Computed values

At the PBEsol level, the (1 0 1) face of tetragonal barium nickel oxide (Ba<sub>3</sub>Ni<sub>2</sub>O<sub>6</sub>) in I4/mmm, #139 (3.8 Å thick) shows a work function of 3.79 eV.
According to HISS, a nanosheet of monoclinic Hf<sub>5</sub>S<sub>6</sub>Se<sub>4</sub> in C2/m, #12 (layer count 1) has a calculated band gap of 2.06 eV. In experiments on bulk HfS1.2Se0.8 (alloy, CdI2-type layered hexagonal, P-3m1), the band gap is 1.66 eV (300 K, optical absorption).
According to PBEsol, the (1 1 0) face of tetragonal copper silicide (Cu<sub>4</sub>Si) in I4/m, #87 (11.9 Å thick) has a mean density of states in a window of roughly ±0.2 eV centred on E<sub>F</sub> of 0.317 states/eV per atom.
At the r²SCAN+SOC level, the point defect Mg<sub>Co</sub> in Heusler NbCo<sub>2</sub>Al (25% Mg-doped) shows a mean density of states in a window of roughly ±0.4 eV centred on E<sub>F</sub> of 0.323 states/eV per atom, a net spin magnetisation per cell of 2.992 μB, a highest spin magnetic moment among all atomic sites of 1.450 μB and a max. abs. orbital moment on a single atom of 0.045 μB.
At the LDA level, a (110) slab of iron disilicide (≈8-Å-thick layer) shows a mean density of states in a window of roughly ±0.2 eV centred on E<sub>F</sub> of 0.718 states/eV per atom.
At the r2SCAN level, a (1 0 1)-oriented tetragonal Ti-Fe-Ga compound Ti<sub>5</sub>Fe<sub>4</sub>Ga surface in P4/mmm, #123 (8.6 Å thick) shows a nearest-neighbor distance averaged over all atoms of 2.454 angstrom, an extent of the slab's atomic coordinates along the surface normal of 7.688 angstrom and a min. internuclear distance of 2.284 angstrom.
According to HSE06, orthorhombic Zr<sub>3</sub>CP in Cmcm, #63 has a mean density of states in a window of roughly ±0.4 eV centred on E<sub>F</sub> of 0.339 states/eV per atom.
According to optB88-vdW, the (1 0 1) face of tetragonal tantalum molybdenum nitride (TaMoN) in P4/nmm, #129 (8.6 Å thick) has a calculated band gap of 0.00 eV.